Simulation summary

We ran PET-OMAD-S (machine-learned potential) on Al3B3Sb4As2 in #156 (ε_biax = -0.8% in the (0001) plane) and found that its energy relative to the unstrained cell is 1.163 meV/atom and its mean in-plane stress, positive in tension is -1.106 GPa. When MnCu2Ga intermetallic in #225 (initially I4/mmm) is calculated with r2SCAN meta-GGA, the formation energy is -0.15 eV per atom. When Ti3Co2Au3 intermetallic in #189 (P = 8 GPa) is calculated with HSE06 hybrid DFT (remark: doubtful: the average over energy may be far from the value at the Fermi level itself, and can even change the other way), the density of states within about 0.2 eV of the Fermi level is 0.439 states/eV per atom. When Ca2FeMoO6 in Fm-3m is calculated with mBEEF, the density of states within about 0.2 eV of the Fermi level is 0.164 states/eV per atom, the spin polarisation near the Fermi level is -100 % and the largest spin moment on one atom is 3.938 μB. Experimentally, Ca2FeMoO6 (P21/c) has an ordered moment of 4 μB (for Fe, neutron diffraction). We ran WC on Rb2Ag2ZrSe4 in C222 (at 1 GPa) and found that its computed smallest direct gap is 1.900 eV. When Pb2Y2ZnW2O12 in #148 is calculated with HSE06 hybrid DFT, the computed smallest direct gap is 3.719 eV. When the hafnium titanium iridium oxide Hf2TiIrO8 in #12 (ε_biax = -1.5% in the (001) plane) is calculated with r2SCAN meta-GGA, the density of states within about 0.4 eV of the Fermi level is 0.215 states/eV per atom, the spin polarisation near the Fermi level is -71.59 %, the largest spin moment on one atom is 0.648 μB, the energy relative to the unstrained cell is 5.067 meV/atom and the mean in-plane stress, positive in tension is -4.430 GPa. We ran PET-OMAD-S (machine-learned potential) on pre-perovskite PbTiO3 in I4/m (at 15 GPa) and found that its volume is 12.3 Å³ per atom. Experimentally, PbTiO3 (I4/m) at ambient pressure has a volume of 14.65 Å³/atom (293 K, diffraction).